PW91 predicts that the monoclinic PbAu<sub>2</sub>BaO<sub>4</sub>(010) surface (C2/m) (5.7 Å thick film) has a calculated electronic band gap of 0.00 eV. PBEsol predicts that the rhombohedral Ga<sub>3</sub>In<sub>2</sub>PAs<sub>4</sub>(11-20) surface (R3m) (8.2 Å thick film) has a calculated electronic band gap of 1.03 eV. In the lab, bulk MnNi (L1_0, P4/mmm) shows a band gap of 0 eV (a metal, no gap). r2SCAN predicts that the B2 MnNi(110) surface (Pm-3m) (6.2 Å thick film) has a calculated electronic band gap of 0.00 eV. Measurements on bulk NbGe2 (P6222) find a band gap of 0 eV (a metal, no gap). PBE gives the (001) surface of NbGe2 (I4/mmm) (4.2 Å film) a calculated electronic band gap of 0.00 eV. PBEsol gives the monoclinic Sn<sub>2</sub>Ge<sub>4</sub>Se<sub>3</sub>Te<sub>3</sub>(010) surface (Cm) (12.5 Å thick film) a calculated electronic band gap of 0.42 eV. PBEsol gives trigonal Zn<sub>4</sub>Cd<sub>3</sub>MgO<sub>8</sub> (P3m1) a calculated electronic band gap of 0.39 eV. In experiments on bulk LiCl (rock-salt, Fm-3m), the band gap is 9.5 eV (approximate). HSE06 gives the rock-salt LiCl(001) surface (Fm-3m) (7.7 Å thick film) a calculated electronic band gap of 6.94 eV. WC predicts that the trigonal Al<sub>2</sub>InAsSb<sub>2</sub>(11-20) surface (P3m1) (8.7 Å thick film) has a calculated electronic band gap of 0.86 eV. HSE06@PBE predicts that the (100) surface of Ga2Al3P2As3 (Imm2) (8.0 Å film) has a calculated electronic band gap of 1.88 eV. Experimentally, Si0.5Ge0.5 (alloy, amorphous) has an optical gap of 1.43 eV (film, hydrogenated a-Si,Ge:H, about 50 at.% Ge, magnetron sputtered, Tauc plot). HSE06@PBE gives the (10-10) surface of wurtzite SiGe (P63mc) (10.2 Å film, hydrogen-capped) a calculated electronic band gap of 1.47 eV. PBE gives trigonal InSc<sub>2</sub>N<sub>3</sub> (P-3m1) a calculated electronic band gap of 1.05 eV. HSE06@PBE predicts that a (110) film of Na2Se (about 10 Å thick) has a calculated electronic band gap of 2.85 eV.